Simulation summary

PBEsol predicts that Sc5IrNi4 (space group P4/mmm) has a bulk modulus of 130 GPa.
MACE-MPA-0 (machine-learned potential) predicts that monoclinic ordered HgSe<sub>0.125</sub>S<sub>0.375</sub>Te<sub>0.5</sub> (space group C2) has a volume of 32.5 Å³/atom.
HSE12 gives a Br substitutional on S in lautite (CuAsS) (1 in 8) a density of states within about 0.4 eV of the Fermi level of 0.104 states/eV per atom.
HISS predicts that Cl substituting for O (site 7 of 7) in CaMnP2O7 (space group P-1) (1 in 28) has a calculated gap between filled and empty levels of 3.339 eV, a net spin moment of the cell of 19 μB and a largest spin moment on one atom of 4.487 μB.
r2SCAN gives trigonal YCr<sub>2</sub>O<sub>6</sub> (space group P-31m) a volume of 11.2 Å³/atom.
HSE06 predicts that an orthorhombic YMoN<sub>3</sub>(100) slab (space group Ama2) (5.6 Å film) has an ionization energy of 4.84 eV.
r2SCAN gives Y substituting for La (12-fold site) in La5Ag2Sn (space group I4/mcm) (1 in 20) a lattice constant a of 8.536 Å, a lattice constant c of 13.68 Å, a mean distance from the doped site to its 12 nearest neighbours of 3.563 Å and a change in volume per atom of -0.536 %.
PBEsol predicts that a tetragonal SrCuSF(100) slab (space group P4/nmm) (13.6 Å film) has a calculated band gap of 1.65 eV. When bulk SrCuSF (P4/nmm) is measured, the band gap is 3.1 eV.